Computed values

DFT-PBEsol gives Ca2ZrTiO6 (space group P4/mmm) an energy of formation of -3.16 eV/atom.
PBE+D3(BJ) gives hafnium ditelluride (HfTe<sub>2</sub>) (space group No. 164) a lowest optical phonon at the zone centre (negative if imaginary) of 102.6 cm⁻¹.
DFT-r2SCAN predicts that Mn2AlB2 MAB phase (space group Cmmm) (+1% uniaxial strain along [100]) has a density of states within about 0.2 eV of the Fermi level of 0.758 states/eV per atom, a spin polarisation near the Fermi level of -33.69 % and a largest spin moment on one atom of 2.233 μB. As measured, unstrained Mn2AlB2 (Cmmm) has an ordered moment of 0.71 μB (for Mn, at 1.6 K, by neutron diffraction).
DFT-PBE gives orthorhombic indium monosulfide a volume of 25.0 Å³/atom. In the lab, it shows a volume of 23.29 Å³/atom (diffraction).